Computed values

Q: What does PBEsol give for Sr2BaO3 [Immm]?
A: The calculated smallest direct gap is 2.373 eV.

Task: estimate the SevenNet-0 (machine-learned potential) result for AlMgSr2 [P4mm].
Answer: elastic constant C44 5.94 GPa, Poisson's ratio (Hill average) 0.301, longitudinal speed of sound in a polycrystal 3.049 km/s, transverse speed of sound in a polycrystal 1.628 km/s and elastic Debye temperature 164.8 K

Q: What does r²SCAN give for BaN2 (barium pernitride) [C2/c] (lattice fixed to that of RaN2) (remark: without LO-TO splitting)?
A: The highest zone-center phonon is 1593 cm-1.

Q: What does r²SCAN give for ScK2CsP2O8 [P-3m1] (under uniaxial strain of -2.4% in the [11-20] direction)?
A: The lattice constant a is 5.491 Å, the lattice constant c is 7.971 Å, the density is 3.610 g/cm³, the mean distance to the nearest neighbour is 1.860 Å, the shortest distance from Sc to its first shell of neighbours is 2.078 Å and the longest distance from Sc to its first shell of neighbours is 2.106 Å.
When unstrained ScK2CsP2O8 (glaserite type, P-3m1) is measured, a = 5.484, c = 7.916 Å.

Task: estimate the r²SCAN result for C54 titanium disilicide [Fddd].
Answer: volume 14.0 Å³/atom
As measured, it has a volume of 14.14 Å³/atom (diffraction).

Q: What does r²SCAN give for Pt2Mo-type Ni2V?
A: The formation energy is -0.23 eV/atom.

Task: estimate the MACE-MPA-0+D3(BJ) (machine-learned potential) result for AlIn3As2Sb2 [P3m1] (P = 2 GPa) (remark: without LO-TO splitting).
Answer: highest zone-center phonon 334 cm-1

Task: estimate the PBEsol result for Ga2CS [I-42d] (-1.2% (100) biaxial strain) (remark: without LO-TO splitting).
Answer: highest zone-center phonon 704 cm-1

Q: What does HSE06 give for CsPbCO3F [P-6m2]?
A: The calculated band gap is 4.70 eV.
In the lab, it shows an optical gap of 4.15 eV (at an unstated temperature, by UV-visible diffuse reflectance).

Q: What does WC give for CoTi3 [Immm]?
A: The density of states within about 0.2 eV of the Fermi level is 1.240 states/eV per atom and the mean Fermi velocity is 2.338 10⁵ m/s.

Q: What does r²SCAN give for Al3Ga2As5 [Cm] (remark: without LO-TO splitting)?
A: The highest zone-center phonon is 372 cm-1.

Task: estimate the r²SCAN result for Sn2Al3ZnCa3 [P-62m].
Answer: resistivity from phonons at 300 K (in the basal plane) 50.23 μΩ cm, resistivity from phonons at 300 K (along c) 48.99 μΩ cm, electron-phonon coupling constant λ 0.568 and electrons' mean free path at 300 K 5.589 nm